First-principles data

Compound	Space group	System	Functional	Remark	Calculated VBM–CBM gap [eV]	measured
La3YO4I4	I4mm, #107	-	HSE03	-	4.37	-
orthorhombic ZrRuP(001) surface	-	10.9-Å-thick slab	DFT (PBEsol)	-	0.00	bulk ZrRuP (C37, Pnma): band gap = 0 eV (a metal, no gap)
MoSSe	P-3m1, #164	ultrathin sheet, 3L	PBE+D3(BJ)	-	0.37	MoSSe (P3m1): band gap = 1.96 eV (film, 1 layer, 13 K, scanning tunnelling spectroscopy)
MgMnGe(100) surface	P4/nmm, #129	5.8-Å-thick slab	DFT (PBE)	-	0.00	-
YAlO3(11-20) surface	R-3c, #167	5.3-Å-thick slab	HSE06@PBE	-	5.52	-
Si2GeSn	Cm	-	r2SCAN meta-GGA	-	0.16	-
CrB-type BaPb(001) surface	-	9.6-Å-thick slab	DFT (PBEsol)	-	0.00	-
GaBAsSb(11-20) surface	R3m, #160	5.8-Å-thick slab	PBE+D3	-	0.00	-
Pb2SSe	R3m	-	HSE06@PBE	-	0.47	PbS0.5Se0.5 (alloy, Fm-3m): band gap = 0.33 eV (300 K)
sphalerite-type CdTe	-	-	DFT (PBEsol)	-	0.48	band gap = 1.45 eV (298 K)
Sc3In2Ga3BAl3N12	P3, #143	-	BLYP	-	1.91	-
BaSeS3	P21/m	-	LAK	-	1.48	-
CsRb3Li2In2Cl12	R3m, #160	-	HSE06@PBE	-	4.75	-
SnSiO4	P21	-	BLYP	doubtful: it relaxed to a cell whose proportions differ from the given one's by over 8%	1.92	-
Hg3Zn5S8	Pm, #6	-	HSE06@PBE	-	1.90	-
NiAg3	Pm-3m	(111) surface, 11.3 Å film	DFT (PBE)	-	0.00	-
Mo2S2SeTe	Cm, #8	ultrathin sheet, number of layers: 1	HSE06@PBE	-	1.95	-
GaLuO3	Cm, #8	-	DFT (PBEsol)	doubtful	1.70	-
BiVO4	P4/nbm, #125	-	r2SCAN+rVV10	-	1.57	-
TlAg3Se2	C2/m, #12	-	HSE03	-	0.94	-
InGaAs2(11-20) surface	P3m1, #156	4.1-Å-thick slab	r2SCAN0	-	3.30	Ga0.5In0.5As (alloy): band gap = 0.8 eV (polycrystal, 100 K, direct, n = 5e16 to 2.5e18 cm-3, photoconductivity)
diamond (C)	-	(110) surface, 12.6 Å slab, dangling bonds saturated with H	PBE0@PBE	-	3.40	bulk C (diamond, Fd-3m): band gap = 5.4 eV (300 K)
C54 TiGe2	Fddd	(001) surface, 10.9 Å film	DFT (PBEsol)	-	0.00	bulk TiGe2 (Fddd): band gap = 0 eV (metallic, no gap)
TiO2-II	Pbcn	-	DFT (PBE)	-	2.69	TiO2 (Pbcn): band gap = 3.18 eV (powder, nanostructure, valence-loss EELS and UV-VIS diffuse reflectance)